DFT results

compound	space group	case	theory	remark	result	observed
CsYSnCl6	P312	-2.25% biaxial strain in the (0001) plane, other dimensions held	r2SCAN	-	lowest optical phonon at the zone centre (negative if imaginary) -30.46 cm⁻¹; mean electronic relative permittivity 2.801; long-wavelength refractive index (mean over directions) 1.674; birefringence (extraordinary less ordinary index) -0.140	-
InAl2N3	P3m1	at 3 GPa	LDA	-	volume 11.6 Å³/atom	-
BaNiSe3	P6_3/mmc	-	WC	-	density of states within about 0.2 eV of the Fermi level 0.757 states/eV per atom	-
Zr6PdIn	Pm-3	-	PET-MAD-S 1.6 (machine-learned potential)	-	longitudinal speed of sound in a polycrystal 4.606 km/s; transverse speed of sound in a polycrystal 2.425 km/s; elastic Debye temperature 290.3 K	-
Pt2CuIn	Fm-3m	-	PET-OMat-S (machine-learned potential)	without LO-TO splitting	highest zone-center phonon frequency 171 cm-1	-
Hf4Al2CB	P-3m1	-	HSE06	-	density of states within about 0.2 eV of the Fermi level 0.327 states/eV per atom	-
Sn2Ge2STe3	R3m	+3% biaxial strain in the (0001) plane	PBEsol	-	volume 27.5 Å³/atom	-
CdHg3Zn2S6	P3m1	-	PBEsol+D3(BJ)	doubtful: it includes the strain energy of another functional's geometry	formation energy -0.49 eV/atom	-
Mg2CdSnS4	R3m	in the unit cell of Mg2CdZnS4	SG4	-	theoretical band gap 0.45 eV	-
MgVI4	R-3m	uniaxial strain ε = +3.6% along [11-20]	HSE06+D3(BJ)	-	net magnetic moment 0.50 μB/atom	-
SrFeN	P4/nmm	-	MACE-MPA-0 (machine-learned potential)	doubtful: it relaxed to a cell whose proportions differ from the given one's by over 8%; without LO-TO splitting	highest zone-center phonon frequency 674 cm-1	-
CoBiS	Pmn2_1	-	r2SCAN	-	lattice constant a 3.688 Å; lattice constant b 4.980 Å; lattice constant c 5.954 Å; density 9.111 g/cm³; mean distance to the nearest neighbour 2.374 Å; shortest distance from Co to its first shell of neighbours 2.276 Å	-
ordered In0.6Al0.4P0.6As0.4	R3m	-	PET-OMat-S (machine-learned potential)	-	shear modulus (Hill average) 33.67 GPa; Young's modulus (Hill average) 85.35 GPa; elastic constant C11 111.1 GPa; elastic constant C12 39.03 GPa; elastic constant C13 31.71 GPa; elastic constant C33 123.5 GPa	-
CsBaBr3	Pnma	-	PET-OMat-S (machine-learned potential)	-	bulk modulus 14 GPa	-
rhombohedral Bi2Te3	R-3m	uniaxial strain ε = +3% along [11-20]	r²SCAN+D3(BJ)	-	volume 35.3 Å³/atom	unstrained Bi2Te3 (R-3m): volume = 33.95 Å³/atom (diffraction)
W2SiC	Imm2	-	OFR2	-	formation energy 0.23 eV/atom	-
MgLa2Y	P4/mmm	-	PBEsol	-	theoretical band gap 0.00 eV	-
LaPdGa2Si	I4mm	-	LDA	-	density of states within about 0.2 eV of the Fermi level 0.315 states/eV per atom	-
Ta2Nb2CN	P-3m1	in the unit cell of Ta2Mo2CN	PBEsol	-	resistivity from phonons at 300 K (in the basal plane) 16.81 μΩ cm; resistivity from phonons at 300 K (along c) 13.67 μΩ cm; electron-phonon coupling constant λ 0.378; electrons' mean free path at 300 K 8.257 nm	-
YCoIn5	P4/mmm	-	vdW-DF-C09	-	volume 21.7 Å³/atom	-
ordered CuAlS0.5Se1.5	C2	-	HSE06	-	lattice constant a 12.19 Å; lattice constant b 5.568 Å; lattice constant c 5.555 Å; density 4.435 g/cm³; mean distance to the nearest neighbour 2.333 Å; β of the conventional cell 116.7 °	-
Co2N	Pnnm	-	HSEsol	-	lowest optical phonon at the zone centre (negative if imaginary) 177.8 cm⁻¹	-
La2AgGa3	P3m1	-	r2SCAN	doubtful	phonon-limited resistivity at 300 K 85.6 μΩ cm	-
ordered Zn0.5Cd0.5Te	P-4m2	-	PBEsol	-	theoretical band gap 0.83 eV	-